Simulation summary

YAlTa₂O₈ (I4̄, No. 82) by DFT-r2SCAN => ΔE_f -3.3 eV atom⁻¹
CuSn4 (P3121) by PET-OMat-S (machine-learned potential) => lowest Γ-point phonon frequency excluding acoustic modes (imaginary reported as negative) 38.25 cm-1
AgSbH₆ (I4/mmm, No. 139) by DFT-r2SCAN => density of states within about 0.4 eV of the Fermi energy 0.120 states/eV per atom
TaNbW2Si4C8 (Cm) by PET-OMAD-S (machine-learned potential) (remark: without LO-TO splitting) => highest Γ-point phonon frequency 778 cm-1
Sc₃PdNi₂ (P4/mmm, No. 123) by LDA (VWN) => density of states within about 0.2 eV of the Fermi energy 0.626 states/eV per atom
hexagonal iron germanide by DFT-r2SCAN => density of states within about 0.2 eV of the Fermi energy 0.527 states/eV per atom, DOS spin polarization near E_F 0.86 %, highest spin moment of any atom 2.367 μ_B [measured: ordered moment = 1.6 μB (single crystal, for Fe, 4.2 K, single-crystal neutron diffraction)]
MnGa₂SbO₈ (Cmmm, No. 65) by DFT-HSE06 => cell volume per atom 10 Å³ per atom
PuSn₃ (Pm3̄m, No. 221) by DFT (LDA) (remark: not the ground state) => magnetization M 1.3 μB/atom
TaPt₂Pd (Pmmn, No. 59), under biaxial strain of -1.6% in the (001) plane by DFT-r2SCAN => first-shell Ta bond distance (max.) 2.858 Å, strain component in the direction normal to (001) 1.449 %
VCrGaC (P3̄m1, No. 164) by DFT (LDA) => ΔE_f -0.4 eV atom⁻¹
MnAlSn (P4/nmm, No. 129), +−+− spin arrangement by GAM (remark: doubtful) => ΔE vs. the calculation with initially parallel spins 90.42 meV per Mn atom
BaCu₂Ga₂ (P4/nmm, No. 129) by DFT-PBEsol => ΔE_f -0.2 eV atom⁻¹
Sr2Au3AlGe4 (P-4m2) by MS-B86bl => density of states within about 0.2 eV of the Fermi energy 0.296 states/eV per atom
Co6HfTaTiSi6 (Fmm2) by PET-OMat-S (machine-learned potential) => isotropic shear modulus μ (Hill approximation) 88.12 GPa, E_VRH 228.7 GPa, Hill-averaged Poisson ratio 0.297, polycrystalline longitudinal sound velocity 6.213 km s⁻¹, transverse acoustic velocity v_T in polycrystalline form 3.336 km s⁻¹, elastic Debye temperature θ_D 471.7 K
TiZr₃O₈ (P4̄m2, No. 115) by DFT (LDA) => calculated min. direct gap 2.292 eV
Sr₂Al₂O₅ (Immm, No. 71) by DFT-PBEsol (remark: doubtful) => hole eff. mass (directional harmonic avg.) 1.657 m0
NbPt2Se6 (C2/m) by rev-vdW-DF2 => ΔE_f -0.4 eV atom⁻¹
Mg₄Rh₂PtAu (R3̄m, No. 166), under biaxial strain of +1% in the (0001) plane by DFT (LDA) => density of states within about 0.2 eV of the Fermi energy 0.196 states/eV per atom
MnScSb₂ (P3̄m1, No. 164) by PBEsol+DMFT => maximum long-time d-shell magnetic moment in the paramagnetic phase 3.614 μ_B, instantaneous d-shell moment (maximum over sites) 3.756 μ_B
CoRuAs₂ (P2₁/m, No. 11) by DFT-PBEsol => calculated band-gap energy 0.0 eV
Fe₂CoNi₈ (C2/m, No. 12) by DFT-r2SCAN => magnetization M 1.2 μB/atom
ZrN (P-62m), on the lattice of ZrO by DFT-HSE06 => calculated band-gap energy 0.0 eV [measured: unstrained ZrN (phase not stated): band gap = 0 eV (metallic, no gap)]
Pb2Sn2AsSb3 (C2/m) by DFT (LDA) => cell volume per atom 28 Å³ per atom
PdAgZnAl (F4̄3m, No. 216), constrained to the PdAgZnIn lattice by DFT-HSE06 => calculated band-gap energy 0.0 eV